r2SCAN+U predicts that hexagonal CsMnF3 (P63/mmc) has a theoretical band gap of 4.69 eV.
r2SCAN+U predicts that La8Ti5ReO24 (R-3) has a theoretical band gap of 1.27 eV.
HSE06 gives Sc2IrO5 (C2/c) a theoretical band gap of 1.57 eV.
HSE06 gives TlIn3S5 (C2/m) a theoretical band gap of 2.56 eV.
r2SCAN predicts that BaNiTe3 (Cmcm) has a theoretical band gap of 0.00 eV.
r2SCAN predicts that Ti2Pt3Ag (Pmm2) has a theoretical band gap of 0.00 eV.
r2SCAN gives Sr8Ti8C9 (P4/nmm) a theoretical band gap of 0.00 eV.
r2SCAN+rVV10 gives BiCu4O3 (P-1) a theoretical band gap of 0.00 eV.
r2SCAN predicts that Mn2CuAl (Fm-3m) has a theoretical band gap of 0.00 eV.
r2SCAN predicts that Al3B2 (P2/m) has a theoretical band gap of 0.00 eV.
HSE06 gives CaV2TcO8 (C2/m) a theoretical band gap of 2.88 eV.
r2SCAN+rVV10 predicts that YAu2InSe5 (P21/m) has a theoretical band gap of 0.14 eV.
r2SCAN predicts that Cs2Ag4CdFe6F26 (R-3m) has a theoretical band gap of 0.25 eV.
HSE06 predicts that LaMnF6 (P-1) has a theoretical band gap of 4.20 eV.
r2SCAN+rVV10 gives Bi4As2S3 (C2/m) a theoretical band gap of 0.12 eV.
r2SCAN gives K3RuNb2O6(BO3)2 (Ima2) a theoretical band gap of 1.13 eV.
r2SCAN+rVV10 gives VCu2Bi (P21/c) a theoretical band gap of 0.00 eV.
HSE06 gives Zn3PoO6 (R3) a theoretical band gap of 1.63 eV.
HSE06 predicts that Ca2MnAsO6 (Cc) has a theoretical band gap of 2.46 eV.
r2SCAN predicts that CaAgCuCl4 (C2/m) has a theoretical band gap of 2.32 eV.
HSE06 gives LiFeSe2 (Pna21) a theoretical band gap of 2.17 eV.
HSE06 gives spinel MgSc2Se4 (Fd-3m) a theoretical band gap of 2.03 eV. Experimentally, it has a band gap of 2.3 eV (powder, optical absorption).
r2SCAN gives CrTiN2 (R-3m) a theoretical band gap of 0.00 eV.
r2SCAN gives YFeCo3Ni (P-6m2) a theoretical band gap of 0.00 eV.
r2SCAN gives CaNb6Ga (Cmcm) a theoretical band gap of 0.00 eV.
r2SCAN predicts that Hf4Zr3N (Pm) has a theoretical band gap of 0.00 eV.
r2SCAN gives YFe4Ga8 (I4/mmm) a theoretical band gap of 0.00 eV.
r2SCAN gives Zr3Nb2Sn2Ge (Ima2) a theoretical band gap of 0.00 eV.
r2SCAN gives ZnScNb2N5 (Cm) a theoretical band gap of 1.27 eV.
HSE06 gives Ag2FeGaTe4 (P-4m2) a theoretical band gap of 0.79 eV.
r2SCAN+rVV10 gives Pb5O4 (Pmmn) a theoretical band gap of 0.00 eV.
r2SCAN+U+rVV10 predicts that BiFe3O6 (Pc) has a theoretical band gap of 1.59 eV.